Simulation summary

stishovite (SiO₂)
functional: HSE06@PBE
calculated smallest direct gap: 7.562 eV
measured: optical gap = 8.75 eV (single crystal, 290 K, optical absorption threshold)

MoSeTe [Pnma, #62], two-dimensional (2D) nanosheet, 2 layers
functional: rVV10
calculated smallest direct gap: 1.111 eV

InGaS₂ (1 0 0) [Pmn2₁, #31], 5.7 Å film
functional: HSE06@PBE
calculated smallest direct gap: 1.592 eV

Co2SbAsSe2 [P21], (001) surface, 17.4 Å film
functional: DFT-PBEsol
calculated smallest direct gap: 0.306 eV

SiGe (0 1 0) [Amm2, #38], 9.9 Å film, hydrogen-capped
functional: DFT (r2SCAN)
calculated smallest direct gap: 1.238 eV

WSSe [R3m, #160], two-dimensional (2D) nanosheet, 3 layers
functional: SCAN
calculated smallest direct gap: 0.658 eV
measured: WSSe (alloy, P63/mmc): optical gap = 1.77 eV (1 layer, micro-photoluminescence peak)

BaSnF₄ [P4/nmm, #129]
functional: PBE0@PBE
calculated smallest direct gap: 5.236 eV

W2S3Se [P2/m]
functional: MS2
calculated smallest direct gap: 1.491 eV

Cs₂CdF₄ (0 0 1) [I4/mmm, #139], 22.3 Å film
functional: hybrid DFT (HSE06)
calculated smallest direct gap: 6.535 eV

2H-CuGaO₂
functional: DFT-PBE
calculated smallest direct gap: 1.448 eV
measured: CuGaO2 (Pna21): band gap = 1.47 eV (powder, diffuse reflectance absorption edge)

Cd₂ZnSTe₂ [Imm2, #44]
functional: PBE0@PBE
calculated smallest direct gap: 2.140 eV

Ge-I (0 0 1), 13.0 Å film, hydrogen-capped
functional: DFT (r2SCAN)
calculated smallest direct gap: 0.980 eV

WMoS2Se2 [Cm], sheet, 2 layers
functional: GLLB-SC
calculated smallest direct gap: 1.877 eV
measured: WMoS2Se2 (alloy, P63/mmc): optical gap = 1.74 eV (nanostructure, UV-Vis absorbance)

Al2GeSiO7 [Cm], (010) surface, 11.8 Å film
functional: WC
calculated smallest direct gap: 3.084 eV

zinc-blende GaP [F-43m]
functional: HSE06@PBE
calculated smallest direct gap: 2.720 eV
measured: smallest direct gap = 2.78 eV (298 K, at zone centre)

Na₂PS₃ (1 1 0) [C2/m, #12], 16.7 Å film
functional: DFT-PBEsol
calculated smallest direct gap: 3.034 eV